Computed values

crystal & space group & case & functional & calculated band gap E$_g$ [eV] & measured \\
\hline
CaF2-type platinum dialuminide & - & - & SCAN+rVV10 & 0.00 & band gap 0 eV (a metal, no gap) \\
Bi$_5$SbO$_8$S & P1, no. 1 & - & DFT-r2SCAN & 2.33 & - \\
Mg2Al2S3Te2 & P-3m1 & -2.4% biaxial strain in the (0001) plane & M06 & 3.38 & - \\
Sr$_2$Cd$_2$In$_6$O$_{12}$Te & Fmm2, no. 42 & - & TM & 0.98 & - \\
LaYO$_2$H$_2$ & P$\bar{4}$m2, no. 115 & SL with (m, n) = (1, 1) & HSE12 & 4.71 & - \\
ZrPdSn & F$\bar{4}$3m, no. 216 & - & DFT-r2SCAN & 0.57 & - \\
Ti$_3$S$_2$Te$_4$ & P3m1, no. 156 & - & HSE12 & 0.00 & - \\
TaGe & Pnma, no. 62 & - & DFT-HSE06 & 0.00 & - \\
hexagonal lanthana & P$\bar{3}$m1, no. 164 & -1.5% uniaxial deformation along [1$\bar{1}$00] & DFT (LDA) & 3.71 & unstrained La2O3 (P-3m1): band gap 5.5 eV (optical edge) \\
ordered Ta$_{0.5}$Nb$_{1.5}$Sn & Amm2, no. 38 & - & LAK & 0.00 & - \\
BaCuBSe$_3$ & C2/m, no. 12 & P = 6 GPa & SG4 & 0.23 & - \\
K$_2$Cd$_2$OSe$_2$ & C2/m, no. 12 & - & sX-LDA & 2.13 & - \\